tetragonal ScZrRuCo (P4mm) ((100) in-plane biaxial strain of +2.4%, no out-of-plane cell relaxation) was studied in r²SCAN, where its mean nearest-neighbor separation equals 2.787 Å, its min. Co–1NN distance equals 2.762 Å and its maximum first-shell Co–neighbour separation r_max equals 3.323 Å.
Within r²SCAN, NbAgCu4 (F-43m) is found to have a mass per unit volume of 9.470 g/cc, a mean nearest-neighbor separation of 2.555 Å, an a-axis lattice constant of 6.833 Å and a mean Ag-site bond distance (CN = 16) of 2.864 Å.
rhombohedral CaZnPH (R3̄m) was studied in GGA-PBEsol, where its mean atomic volume equals 16.1 Å3/atom.
tetragonal BeIn₂SiN₄ (I4̄2m) was studied in LDA, where its calculated smallest direct gap equals 1.475 eV.
Within mBEEF, cubic W₃Ti (Fm3̄m) (in the unit cell of W₃Mo) is found to have an average electron speed at the Fermi level of 6.007 10⁵ m/s.
ZnTe (F-43m) was studied in r²SCAN, where its mean atomic volume equals 28.6 Å3/atom. In experiments on ZnTe (F-43m), the volume is 28.22 Å³/atom (diffraction).
Within HSE, La2Au3Ga (Pmm2) is found to have a mean atomic volume of 24.0 Å3/atom.
Na3In3SeS5 (P31m) (at 2 GPa) was studied in r²SCAN, where its mean atomic volume equals 20.9 Å3/atom.
Within WC, monoclinic In₂TiF₆ (C2/m) (+4.5% [001]/[010] shear strain) is found to have a calculated smallest direct gap of 1.700 eV.
Within HSE, Ga4GeSb2Se (I-42m) is found to have a ΔH_f of -0.27 eV/atom.
Within LAK, tetragonal SrPb₂SnO (P4/mmm) (in the unit cell of Ba₂SrSnO) (remark: doubtful) is found to have a density of states within about 0.2 eV of the Fermi energy of 0.264 states/eV per atom.
Within vdW-DF3-opt2, monoclinic ordered Sc₀.₅In₀.₅WN₃ (Pm) is found to have a mean atomic volume of 14.1 Å3/atom.
full-Heusler TaFe₂Al (Fm3̄m) was studied in LC-ωPBE, where its mean atomic volume equals 12.2 Å3/atom.
rhombohedral La₂Al₂Te (R3̄m) was studied in PET-MAD-S 1.6 (machine-learned potential), where its incompressibility equals 56 GPa.
orthorhombic In₄NAs₃ (Pmm2) was studied in r²SCAN, where its lowest optical-branch frequency at the BZ center (negative for an imaginary mode) equals 47.93 cm^-1.
Within HSE, tetragonal Ba₂Ga (I4/mmm) is found to have a mean atomic volume of 44.5 Å3/atom.
Within LDA, tetragonal PtNiCu₂ (I4/mmm) is found to have a ΔH_f of -0.06 eV/atom.
Within PET-OMat-S (machine-learned potential), monoclinic ordered GaAs₀.₅Sb₀.₅ (Cm) (-1.5% strain applied along the [100] axis) (remark: without LO-TO splitting) is found to have an ω_max(Γ) of 247 cm^-1.
tetragonal TiW₂Ru₅Al₂ (P4/mmm) was studied in r²SCAN, where its density of states within about 0.2 eV of the Fermi energy equals 0.570 states/eV per atom.
tetragonal Hf₃SnO₈ (I4̄2m) (+3.6% isotropic strain within the (001) plane) was studied in r²SCAN, where its a-axis lattice constant equals 5.248 Å, its c-axis length equals 10.29 Å, its mass per unit volume equals 9.161 g/cc, its mean nearest-neighbor separation equals 2.068 Å, its min. Hf–1NN distance equals 2.105 Å and its relative change in the (001) interplanar spacing equals -1.847 %.
Within GGA-PBEsol, tetragonal Ga₇NP₆ (I4̄m2) is found to have a lowest optical-branch frequency at the BZ center (negative for an imaginary mode) of 60.52 cm^-1.
rhombohedral CsAlC₂O₆ (R3̄) was studied in GGA-PBEsol (remark: without LO-TO splitting), where its ω_max(Γ) equals 1437 cm^-1.
Within PET-MAD-S 1.6 (machine-learned potential), cubic PdPtSb (F4̄3m) is found to have a lowest optical-branch frequency at the BZ center (negative for an imaginary mode) of 132.3 cm^-1.
Within HSE, TaW3Ru2 (Cmm2) is found to have a calculated band gap E_g of 0.00 eV.
tetragonal MgPt₂Al (I4/mmm) was studied in HSE, where its mean atomic volume equals 14.7 Å3/atom.
Within PBEsol on HSE06 bands+SOC, tetragonal Al₃NAs₂ (I4̄m2) is found to have a 300 K electron mobility averaged over x, y and z of 1415 cm2/V·s, a basal-plane electron mobility at 300 K of 1174 cm2/V·s, an electron mobility (∥ c, 300 K) of 1898 cm2/V·s, a μ_n (∥ stress, 300 K) of 1174 cm2/V·s, a μ_n (⊥ stress, avg., 300 K) of 1536 cm2/V·s and a direction-averaged hole drift mobility at 300 K of 231.6 cm2/V·s.
body-centered cubic V (-1.5% strain applied along the [111] axis) was studied in r2SCAN+rVV10, where its mean atomic volume equals 13.2 Å3/atom. In experiments on unstrained V (Im-3m), the volume is 13.89 Å³/atom (diffraction).
orthorhombic SrCaZnAs₂ (Cmc2₁) (+0.8% isotropic strain within the (100) plane) was studied in r²SCAN (remark: without LO-TO splitting), where its ω_max(Γ) equals 253 cm^-1.
isokite (CaMgPO₄F) (+3.38% [100]/[010] shear strain) was studied in GGA-PBEsol, where its ε(0) equals 10.7.
Within PET-OMat-S (machine-learned potential), tetragonal Lu₂N (I4₁/amd) is found to have a lowest optical-branch frequency at the BZ center (negative for an imaginary mode) of 86.46 cm^-1.
Within r²SCAN, Heusler ScPd2In (Fm-3m) is found to have a density of states within about 0.2 eV of the Fermi energy of 0.469 states/eV per atom and an average electron speed at the Fermi level of 6.788 10⁵ m/s.
tetragonal ordered Cs₀.₅Na₀.₅LiTe (P4mm) was studied in HSE, where its mean atomic volume equals 32.7 Å3/atom.